PBEsol ΔSCF, scaled to measurement gives tetragonal Na$_2$CaP$_4$O$_{12}$ in P4/nbm, no. 125 a Ce³⁺ 4f→5d_1 excitation energy of 3.83 eV and a Ce³⁺ 5d–4f emission energy of 3.74 eV.
PBEsol ΔSCF, scaled to measurement gives YMgSi4N7 in P63 a Ce³⁺ 4f→5d_1 excitation energy of 2.47 eV and a Ce³⁺ 5d–4f emission energy of 1.89 eV.
PBEsol ΔSCF, scaled to measurement predicts that monoclinic Sr$_3$H$_2$(BH$_4$)$_2$F$_2$ in C2/m, no. 12 (site: Sr1) has a Ce³⁺ 4f→5d_1 excitation energy of 1.81 eV and a Ce³⁺ 5d–4f emission energy of 1.39 eV.
PBEsol ΔSCF, scaled to measurement gives monoclinic strontium magnesium pyrophosphate in P2$_1$, no. 4 a Ce³⁺ 4f→5d_1 excitation energy of 4.41 eV and a Ce³⁺ 5d–4f emission energy of 4.14 eV.
PBEsol ΔSCF, scaled to measurement predicts that La2BrClF4 in R3m has a Ce³⁺ 4f→5d_1 excitation energy of 4.83 eV and a Ce³⁺ 5d–4f emission energy of 4.18 eV.
PBEsol ΔSCF, scaled to measurement gives SrIF in P4/nmm a Ce³⁺ 4f→5d_1 excitation energy of 3.75 eV and a Ce³⁺ 5d–4f emission energy of 3.61 eV.